Simulation summary

We ran DFT (PBEsol) on Co3Ni3Cd2N2 (Pmmm) and found that its density of states N(E) averaged over approximately E_F ± 0.4 eV is 0.849 states/eV per atom, its near-E_F spin polarization is -32.61 %, its polycrystalline shear modulus in the Voigt-Reuss-Hill approximation is 84.71 GPa, its VRH Young's modulus is 223.8 GPa and its highest spin moment of any atom is 0.902 μB. We ran DFT (PBEsol) on K4Na4AsPCl2 (Pm) and found that its cell parameter a is 8.059 Å, its cell length b is 4.887 Å and its unit cell dimension c is 8.779 Å. We ran PBE+D3 on a two-dimensional (2D) nanosheet of BiSbSe2Te (C2/m) (layer count 1) and found that its theoretical minimum direct band gap is 1.213 eV. Experiment gives bulk BiSbSe2Te (tetradymite solid solution, R-3m) a band gap of 0.3 eV (77 K, scanning tunneling spectroscopy). We ran DFT-LDA on the (111) facet of fcc cobalt (4.1 Å thick layer) and found that its theoretical energy gap is 0.00 eV. Experimentally, bulk Co (A1, Fm-3m) has a band gap of 0 eV (metallic, no gap). We ran PBE+D3 on a sheet of SnCuO2 (P4mm) (1 layer) (remark: doubtful: it includes the strain energy of another functional's geometry) and found that its formation energy per atom is -0.65 eV atom⁻¹. When the (11-20) facet of TlBiSe2 (thallium bismuth selenide) (R-3m) (8.6 Å thick layer) is calculated with HSE03, the theoretical energy gap is 1.62 eV. When Ge4STeSe2 (Pm) is calculated with rev-vdW-DF2, the hole effective mass (harmonic mean over directions) is 0.675 m_e, the polycrystalline shear modulus in the Voigt-Reuss-Hill approximation is 15.78 GPa, the VRH Young's modulus is 39.86 GPa, the highest zone-center phonon frequency of the computed cell is 280.4 cm⁻¹ and the ν_VRH is 0.263. When the point defect In_Ti in TiIrO4 (P-42_1m) (1/4 substitution) is calculated with MS2 (remark: doubtful: it includes the strain energy of another functional's geometry), the energy of substitution is 5.20 eV. We ran DFT (PBEsol) on the point defect Ga_Si (next to 3 Co and 6 Ti) in Ti3Co3GeSi2 (P-6) (1/6 substitution) and found that its density of states N(E) averaged over approximately E_F ± 0.4 eV is 0.751 states/eV per atom. We ran PET-MAD-S 1.6 (machine-learned potential) on TaNbN2 (P-6m2) and found that its B_0 is 258 GPa. When the (100) facet of In2GaN3 (Cmc2_1) (5.2 Å thick layer) is calculated with DFT (PBE), the specific surface energy is 1.44 J/m². When Cd2TeSe (P-4m2) is calculated with BLYP (remark: doubtful: it includes the strain energy of another functional's geometry), the mixing enthalpy with respect to F-43m CdTe and F-43m CdSe is 14.68 meV atom⁻¹. When the (11-20) facet of TiNbN2 (P-6m2) (7.3 Å thick layer) is calculated with DFT (PBE), the density of states N(E) averaged over approximately E_F ± 0.2 eV is 0.526 states/eV per atom. When the (11-20) facet of Ga2CS (R3m) (10.5 Å thick layer) is calculated with revPBE+D3(BJ) (remark: doubtful: it includes the strain energy of another functional's geometry), the specific surface energy is 1.31 J/m². When the (10-10) facet of CdMn3Te4 (P-3m1) (7.3 Å thick layer) is calculated with r2SCAN meta-GGA (remark: not the ground state; doubtful: it includes the strain energy of another functional's geometry), the specific surface energy is 0.42 J/m². When a two-dimensional (2D) nanosheet of ScGe2SbS5 (P3m1) (layer count 1) is calculated with r2SCAN meta-GGA (remark: doubtful: it includes the strain energy of another functional's geometry), the formation energy per atom is -0.71 eV atom⁻¹.